DFT results

Compound; Symmetry; Case; Method; Remark; Result; observed
PdAg3; Pm-3m; -; PBEsol; -; energy of formation -0.05 eV per atom; -
PdNiO2; #166; +1% biaxial strain in the (0001) plane; r2SCAN-L; -; "density of states within about 0.2 eV of the Fermi level 0.625 states/eV per atom; mean Fermi velocity 2.939 10⁵ m/s; energy relative to the unstrained cell 1.664 meV/atom; mean in-plane stress, positive in tension 2.886 GPa"; -
Pd2Ni4Zn5Cd; I4/mmm; -; r²SCAN; -; "density of states within about 0.4 eV of the Fermi level 0.355 states/eV per atom; highest zone-centre vibration of the computed cell 239.3 cm⁻¹; energy of mixing from PdNi2Zn3 and PdNi2Cd3 in the P4/mmm structure 24.73 meV/atom"; -
In3AlN3As; #156; -; r²SCAN; -; energy of formation -0.23 eV per atom; -
BiP3S6; #11; -; rVV10; -; "hole mass (harmonic mean over directions) 0.721 m_e; highest zone-centre vibration of the computed cell 478.1 cm⁻¹"; -
InAl3As4; #156; -; SOGGA; -; volume 24.0 Å³ per atom; -
Pb3Ge5; #38; on the lattice of Sn3Ge5; r²SCAN; -; "mean distance to the nearest neighbour 2.541 Å; mean distance from the Pb site to its 4 nearest neighbours 2.708 Å"; -
LaNi3Zn2; #65; -; MACE-MPA-0 (machine-learned potential); -; energy of formation -0.35 eV per atom; -
BiNbO4; I41/a; -; HSE06; -; theoretical smallest direct gap 4.357 eV; BiNbO4 (P-1): optical gap 3.36 eV (at an unstated temperature, by diffuse reflectance, on a polycrystal)
FeSi (iron monosilicide); #191; -; HSE06; doubtful; volume 13.8 Å³ per atom; -
TiPd6In; #123; -; LDA; doubtful: it includes the strain energy of another functional's geometry; energy of formation -0.59 eV per atom; -
ScCo2Zr; Fm-3m; -; PBEsol; -; net moment 0.26 μB per atom; -
GdYBi; #139; -; r²SCAN; -; volume 30.0 Å³ per atom; -
Ga2SbTe4; #87; -; PET-OMAD-S (machine-learned potential); -; lowest optical phonon at the zone centre (negative if imaginary) -78.14 cm⁻¹; -
MnTlAl2; #139; -; LDA+SOC; not the ground state; "density of states within about 0.2 eV of the Fermi level 0.576 states/eV per atom; largest spin moment on one atom 2.770 μB; largest orbital moment on one atom, in size 0.066 μB"; -
SnAs2Se4; #166; -; r2SCAN+rVV10; -; theoretical smallest direct gap 0.534 eV; -